PBEsol gives Re2O4Cl5 (P1) (+0.75% biaxial strain in the (001) plane) a highest spin moment of any atom of 0.719 Bohr magnetons.

PBE+U gives NiAs-type MnSe (P63/mmc) a highest spin moment of any atom of 4.521 Bohr magnetons.

PBE gives orthorhombic LaCrNi2Tl6 (Pmmn) a highest spin moment of any atom of 3.540 Bohr magnetons.

PBE+U gives hexagonal Ba3VIr2O9 (P63/mmc) a highest spin moment of any atom of 0.390 Bohr magnetons.

In the lab, FeCr2S4 (Fd-3m) shows an ordered moment of 4.2 μB (for Fe, at 4.2 K, by neutron diffraction, on a powder). r2SCAN predicts that spinel FeCr2S4 (Fd-3m) (-1.5% biaxial strain in the (001) plane) (remark: not the ground state) has a highest spin moment of any atom of 3.396 Bohr magnetons.

revPBE predicts that an atomically thin sheet of CrFeBr6 (-1.6% biaxial strain in its plane) (remark: not the ground state) has a highest spin moment of any atom of 3.792 Bohr magnetons.

In experiments on unstrained CoRh2O4 (cubic spinel, Fd-3m), the ordered moment is 3.11 μB (for Co, 4 K, neutron powder diffraction). PBEsol gives CoRh2O4 (Fd-3m) (+2% biaxial strain in the (001) plane, other dimensions held) a highest spin moment of any atom of 2.329 Bohr magnetons, a strain energy of 10.91 meV/atom and an average in-plane stress (tensile positive) of 8.285 GPa.

PBE+U gives orthorhombic Sr2LaNi3O7 (Pmm2) a highest spin moment of any atom of 1.670 Bohr magnetons.

PBE+U gives orthorhombic GdIrGe (Pnma) a highest spin moment of any atom of 6.910 Bohr magnetons.

PBE+U gives orthorhombic MnGaF5 (Cmcm) a highest spin moment of any atom of 4.690 Bohr magnetons.

r2SCAN predicts that Cu2SbFe3O8 (R-3m) has a highest spin moment of any atom of 4.050 Bohr magnetons.

PBE gives orthorhombic W2CoAg (Pmmm) (on the lattice of Ru2CoAg) (remark: doubtful) a highest spin moment of any atom of 0.195 Bohr magnetons.

PBEsol predicts that rhombohedral TaV2MoO6 (R3) (remark: doubtful) has a highest spin moment of any atom of 1.901 Bohr magnetons.

When unstrained NiF2 (rutile, P42/mnm) is measured, the ordered moment is 2 μB (for Ni). PBEsol predicts that rutile-type NiF2 (+2.4% biaxial strain in the (001) plane, other dimensions held) has a highest spin moment of any atom of 1.626 Bohr magnetons and an average in-plane stress (tensile positive) of 5.532 GPa.

r²SCANh predicts that orthorhombic ordered MnSe0.75Te0.25 (Pmm2) (-3.6% uniaxial strain along [100], other dimensions held) has a highest spin moment of any atom of 4.355 Bohr magnetons.

In the lab, Fe (γ (fcc), Fm-3m) shows an ordered moment of 0.7 μB (for Fe, approximate, metastable γ-Fe at low temperature). PBE predicts that cubic Fe (Fm-3m) (spins alternating (001) planes) (remark: doubtful) has a highest spin moment of any atom of 1.621 Bohr magnetons.

LDA predicts that orthorhombic NiCu (Fdd2) has a highest spin moment of any atom of 0.106 Bohr magnetons.

rVV10 gives MnGe3S2Se2 (Imm2) a highest spin moment of any atom of 4.269 Bohr magnetons.

PBE+U predicts that Li2ScMnF7 (Imma) has a highest spin moment of any atom of 4.670 Bohr magnetons.

PBE+U gives GdYMnSe4 (P21) a highest spin moment of any atom of 6.890 Bohr magnetons.

As measured, KCoF3 (P4/mmm) has an ordered moment of 3.33 μB (powder, for Co, neutron diffraction). HSE06 predicts that tetragonal KCoF3 (P4/mmm) has a highest spin moment of any atom of 2.775 Bohr magnetons.

r2SCAN gives CdCr4O9 (P4/n) a highest spin moment of any atom of 2.150 Bohr magnetons.

PBE predicts that monoclinic ordered MnS0.5Te0.5 (Pm) (-0.75% uniaxial strain along [100]) has a highest spin moment of any atom of 3.746 Bohr magnetons, a strain energy of 0.183 meV/atom and a uniaxial normal stress (compression negative) of -0.328 GPa.

PBEsol predicts that Mo4AlSe8 (F-43m) has a highest spin moment of any atom of 0.173 Bohr magnetons.